Hf2V3Ni (space group R-3m); PBEsol+SOC; electron phonon coupling lambda: 0.54; three lowest branches share of lambda: 25 %; superconducting temperature: 1.9 K; superconducting temperature anisotropic: 2.1 K; superconducting temperature by McMillan's formula: 2.2 K; superconducting temperature by Allen and Dynes formula: 2.3 K
Ca5Pd2 (space group C2/c); r²SCAN; electron phonon coupling lambda: 0.20; three lowest branches share of lambda: 26 %; superconducting temperature: 0.00 K; superconducting temperature anisotropic: 0.00 K; Sommerfeld coefficient with phonon enhancement: 12 mJ/(K² mol of formula units); states of both spins at Fermi level: 0.63 per eV per atom
PdAu2Zn2 (space group R-3m); r²SCAN; electron phonon coupling lambda: 0.31; three lowest branches share of lambda: 56 %; superconducting temperature: 0.00 K; superconducting temperature anisotropic: 0.00 K; Sommerfeld coefficient with phonon enhancement: 3.1 mJ/(K² mol of formula units); states of both spins at Fermi level: 0.20 per eV per atom
Rh2CoSn (space group I4/mmm); GGA-PBEsol; electron phonon coupling lambda (carriers by spin, minority): 0.30; transport electron phonon coupling (carriers by spin, minority): 0.40
Y3Ni4B4C3 (space group I4/mmm); r²SCAN; electron phonon coupling lambda: 0.32; three lowest branches share of lambda: 14 %; superconducting temperature: 0.00 K; superconducting temperature anisotropic: 0.57 K; Sommerfeld coefficient with phonon enhancement: 14 mJ/(K² mol of formula units); states of both spins at Fermi level: 0.32 per eV per atom
V4AuGaC2 (space group P-6m2); PBEsol+SOC; electron phonon coupling lambda: 0.21; three lowest branches share of lambda: 16 %; superconducting temperature: 0.00 K; superconducting temperature anisotropic: 0.00 K; Sommerfeld coefficient with phonon enhancement: 10 mJ/(K² mol of formula units); states of both spins at Fermi level: 0.44 per eV per atom
NiZnSb (space group F-43m); r²SCAN; electron phonon coupling lambda: 0.32; three lowest branches share of lambda: 43 %; superconducting temperature: 0.00 K; superconducting temperature anisotropic: 0.00 K; Sommerfeld coefficient with phonon enhancement: 3.3 mJ/(K² mol of formula units); states of both spins at Fermi level: 0.36 per eV per atom
Hf2Se (space group P63/mmc); r²SCAN; electron phonon coupling lambda: 0.26; three lowest branches share of lambda: 48 %; superconducting temperature: 0.00 K; superconducting temperature anisotropic: 0.00 K; Sommerfeld coefficient with phonon enhancement: 3.3 mJ/(K² mol of formula units); states of both spins at Fermi level: 0.37 per eV per atom
Co3NiSi8 (space group Pm-3m); r²SCAN; electron phonon coupling lambda: 0.30; three lowest branches share of lambda: 21 %; superconducting temperature: 0.00 K; superconducting temperature anisotropic: 0.00 K; Sommerfeld coefficient with phonon enhancement: 8.7 mJ/(K² mol of formula units); states of both spins at Fermi level: 0.24 per eV per atom
TiCu2P2 (space group P-3m1); r²SCAN; electron phonon coupling lambda: 0.13; three lowest branches share of lambda: 17 %; superconducting temperature: 0.00 K; superconducting temperature anisotropic: 0.00 K; Sommerfeld coefficient with phonon enhancement: 2.3 mJ/(K² mol of formula units); states of both spins at Fermi level: 0.18 per eV per atom
cubic Laves phase Au2Bi; r²SCAN; electron phonon coupling lambda: 1.08; three lowest branches share of lambda: 47 %; superconducting temperature: 2.8 K; superconducting temperature anisotropic: 3.0 K; superconducting temperature by McMillan's formula: 2.9 K; superconducting temperature by Allen and Dynes formula: 3.1 K; vs lab value: superconducting temperature = 1.7 K (roughly, by resistivity and heat capacity, on a single crystal)
CaLaCuSi3 (space group Fmmm); r²SCAN; electron phonon coupling lambda: 0.41; three lowest branches share of lambda: 7 %; superconducting temperature: 0.45 K; superconducting temperature anisotropic: 0.53 K; superconducting temperature by McMillan's formula: 0.51 K; superconducting temperature by Allen and Dynes formula: 0.51 K
Tb4PtGa12 (space group Im-3m); r²SCAN; electron phonon coupling lambda: 0.29; three lowest branches share of lambda: 14 %; superconducting temperature without 4f moments: 0.00 K; superconducting temperature anisotropic without 4f moments: 0.00 K; Sommerfeld coefficient with phonon enhancement: 10 mJ/(K² mol of formula units); states of both spins at Fermi level: 0.20 per eV per atom
TaW7 (space group Im-3m); r²SCAN; electron phonon coupling lambda: 0.20; three lowest branches share of lambda: 14 %; superconducting temperature: 0.00 K; superconducting temperature anisotropic: 0.00 K; Sommerfeld coefficient with phonon enhancement: 7.7 mJ/(K² mol of formula units); states of both spins at Fermi level: 0.34 per eV per atom
ScAl3 (space group P63/mmc); r²SCAN; electron phonon coupling lambda: 0.19; three lowest branches share of lambda: 12 %; superconducting temperature: 0.00 K; superconducting temperature anisotropic: 0.00 K; Sommerfeld coefficient with phonon enhancement: 2.7 mJ/(K² mol of formula units); states of both spins at Fermi level: 0.24 per eV per atom
ScPdGe (space group P-62m); r²SCAN; electron phonon coupling lambda: 0.63; three lowest branches share of lambda: 29 %; superconducting temperature: 2.6 K; superconducting temperature anisotropic: 2.9 K; superconducting temperature by McMillan's formula: 2.9 K; superconducting temperature by Allen and Dynes formula: 3.0 K; vs lab value: superconducting temperature = 0.9 K (by resistivity and heat capacity, on a polycrystal)